Simulation summary

r²SCAN gives Ni3CuAl2 (P3m1) (-2.4% biaxial strain in the (11-20) plane) a length of lattice vector a of 2.605 angstrom, a lattice constant c of 11.50 angstrom, a volumetric mass density of 7.051 g cm⁻³, a mean distance to the closest neighbouring atom of 2.399 angstrom, a minimum first-shell distance around Ni of 2.383 angstrom and a maximum first-shell Ni–neighbour separation r$_{max}$ of 2.699 angstrom.
HSE gives 15R-SiC (R3m) (+1.6% uniaxial strain along [1-100]) a theoretical minimum direct energy gap of 4.238 eV. Experimentally, unstrained SiC (3C, F-43m) has a smallest direct gap of 6.0 eV (298 K).
r²SCAN predicts that Al5 As4 B2 Bi3 (R3m, no. 160) (under 1 GPa) has a volume per atom of 23 Å3/atom.
GGA-PBEsol predicts that In7 Te1 (Fm-3m, no. 225) (ε_[111] = -1.6%, uniaxial) (remark: doubtful: the k-mesh, or the interpolation on it, may be too coarse) has a density of electronic states g(E) within roughly 0.2 eV on either side of the Fermi level of 0.385 states/eV per atom, an energy relative to the unstrained structure of 1.339 meV/atom and a uniaxial stress (+ tensile, − compressive) of -0.977 GPa.
GGA-PBEsol predicts that La3 Nb1 O7 (Cmcm, no. 63) (strained +2.4% in shear between [001] and [100]) has a theoretical minimum direct energy gap of 3.026 eV.
r²SCAN predicts that Ge2 Ni3 Ta1 (P6$_3$/mmc, no. 194) has a volume per atom of 13 Å3/atom.
GGA-PBEsol predicts that C6 Hf1 Mo2 Ti4 Zr1 (Pm, no. 6) has a volume per atom of 12 Å3/atom.
r²SCAN predicts that Cu1 Ga4 La2 Pd3 (P-4m2, no. 115) has a theoretical band gap of 0.0 eV.
BEEF-vdW predicts that InGa2 (I4/mmm) (+1% biaxial strain in the (001) plane) has a density of electronic states g(E) within roughly 0.2 eV on either side of the Fermi level of 0.449 states/eV per atom and a ⟨v$_F$⟩ of 12.26 10⁵ m/s.
HSE03 gives Al2 Cu1 Ir2 Mn1 Zr2 (P-4m2, no. 115) a density of electronic states g(E) within roughly 0.2 eV on either side of the Fermi level of 0.274 states/eV per atom.
GFN1-xTB (tight binding) gives Nb2 Re1 Se8 W1 (P-6m2, no. 187) a theoretical band gap of 0.0 eV.
MACE-MPA-0 (machine-learned potential) predicts that Pu2O2S (P-3m1) has a volume per atom of 17 Å3/atom. As measured, Pu2O2S (P-3m1) has a volume of 18.13 Å³/atom (diffraction).